DFT results

[optPBE-vdW] MgMnF6 (space group Fm-3m, no. 225), spins up-down-up-down: max. atomic spin moment ms = 2.633 μB, energy difference ΔE with respect to the FM-initialised solution = -4.178 meV per Mn atom
[HSE06+D3(BJ)] C4H10Br2CuN10 (space group P-1, no. 2): max. atomic spin moment ms = 0.655 μB
[HSE] Zr3MoSe6 (space group R-3, no. 148): max. atomic spin moment ms = 1.755 μB
[BLYP] spinel CdCr2S4 (space group Fd-3m): max. atomic spin moment ms = 3.000 μB; vs experiment: ordered moment = 3 μB (normal cubic spinel, single crystal, for Cr, 2 K, SQUID magnetometry)